DFT results

Q: What does r²SCAN give for TaPt [Pmma]?
A: The G-modulus is 113 GPa, the modulus of elasticity is 297 GPa, the Poisson ratio is 0.31, the D$_{calc}$ is 19.2 g/cm³, the bulk modulus is 263 GPa and the A^U is 0.98.

Task: estimate the r²SCAN+U result for MoCrO$_{4}$F [P4/nmm, No. 129].
Answer: avg. Bader vol. (Cr) 7.6 Å^3, avg. Bader vol. (Mo) 10.6 Å^3, avg. Bader vol. (O) 14.8 Å^3 and avg. Bader vol. (F) 14.3 Å^3

Task: estimate the r²SCAN result for In$_{7}$AgLa$_{2}$ [P4mm, No. 99].
Answer: volume-normalized absorption cross section of a small nanosphere in water (400–700 nm) 12 μm²/μm³ and volume-normalized absorption cross section of a small nanosphere in water (700–1350 nm) 4.0 μm²/μm³

Q: What does r²SCAN give for TaAl$_{3}$LaSr$_{3}$O$_{12}$ [Amm2, No. 38]?
A: The cell volume per atom is 11 Å³ per atom.

Q: What does r²SCAN+rVV10 give for C$_{13}$H$_{16}$O$_{4}$S$_{2}$ [P2$_{1}$, No. 4]?
A: The closest C–H contact distance is 1.08 Å, the closest C–C contact distance is 1.33 Å and the closest O–S contact distance is 1.45 Å.

Task: estimate the HSE06 result for CeKSiS$_{4}$ [P2$_{1}$, No. 4].
Answer: calculated minimum direct energy gap 3.53 eV
Measurements on CeKSiS4 (P21) find a band gap of 2.68 eV (powder, diffuse reflectance).

Q: What does r²SCAN give for InAgPtBa$_{6}$ [P312, No. 149]?
A: The closest Ba–Pt contact distance is 3.16 Å, the closest Ba–Ag contact distance is 3.35 Å and the closest Ba–In contact distance is 3.55 Å.

Q: What does r²SCAN+U+rVV10 give for VSnKCl$_{6}$ [P312, No. 149]?
A: The magnetic moment is 0.2 μ_B/atom.

Task: estimate the r²SCAN+U+rVV10 result for KTi2Br6 [C2/m].
Answer: heat of formation -1.6 eV/atom

Task: estimate the r²SCAN result for RhNiFeV [Pmmm, No. 47].
Answer: imaginary part of the dielectric constant due to interband transitions at 0.5 eV 37, imaginary part of the dielectric constant due to interband transitions at 0.75 eV 31, imaginary part of the dielectric constant due to interband transitions at 1 eV 32, imaginary part of the dielectric constant due to interband transitions at 1.25 eV 37, imaginary part of the dielectric constant due to interband transitions at 1.5 eV 46 and imaginary part of the dielectric constant due to interband transitions at 2 eV 51

Q: What does r²SCAN give for AlNb$_{4}$SiC$_{2}$ [P-6m2, No. 187] (remark: metallic, and in good metals electrons carry most of the heat)?
A: The electronic thermal conductivity LσT at 300 K (Wiedemann–Franz) is 40 W/m·K, the K/G is 1.78, the longitudinal wave velocity is 7.23 km/s, the transverse sound velocity is 4.10 km/s, the v$_{m}$ is 4.56 km/s, the Debye temperature (Θ$_{D}$) is 560 K and the lower limit of lattice thermal conductivity is 1.5 W/m·K.

Task: estimate the r²SCAN result for YOHSe [P2$_{1}$/m, No. 11].
Answer: hydrogen electric field gradient (V$_{zz}$) 4.02 ×10²¹ V/m², H quadrupolar asymmetry parameter η$_{Q}$ 0.01, H NQCC (absolute value) 0.277 MHz, max. NQR freq. (H) 0.209 MHz, selenium electric field gradient (V$_{zz}$) 3.15 ×10²¹ V/m² and Se quadrupolar asymmetry parameter η$_{Q}$ 0.51